{"formula": "TiPt5", "sg": "Cmmm", "xc": "r2SCAN", "V/N [Å³ per atom]": 15}
{"formula": "CsRb2InBr2Cl2", "sg": "P2/m", "xc": "HSE06", "V/N [Å³ per atom]": 41}
{"formula": "Mg6SiSn", "sg": "Amm2", "xc": "PBEsol", "V/N [Å³ per atom]": 21}
{"formula": "LaPtP", "sg": "P63/mmc", "xc": "mBEEF", "V/N [Å³ per atom]": 21}
{"formula": "AgCd2AlTe4", "sg": "I-42m", "case": "at 1.5 GPa", "xc": "PET-MAD-S 1.6+D3(BJ) (machine-learned potential)", "V/N [Å³ per atom]": 31}
{"formula": "Al6PAs4Sb", "sg": "P3m1", "xc": "r2SCAN", "V/N [Å³ per atom]": 23}
{"formula": "rock-salt LaS", "sg": "Fm-3m", "xc": "r2SCAN-L", "V/N [Å³ per atom]": 25, "measured": "volume 24.24 Å³/atom (diffraction)"}
{"formula": "In3Al2GaSb6", "sg": "C2/m", "xc": "PBEsol", "V/N [Å³ per atom]": 25}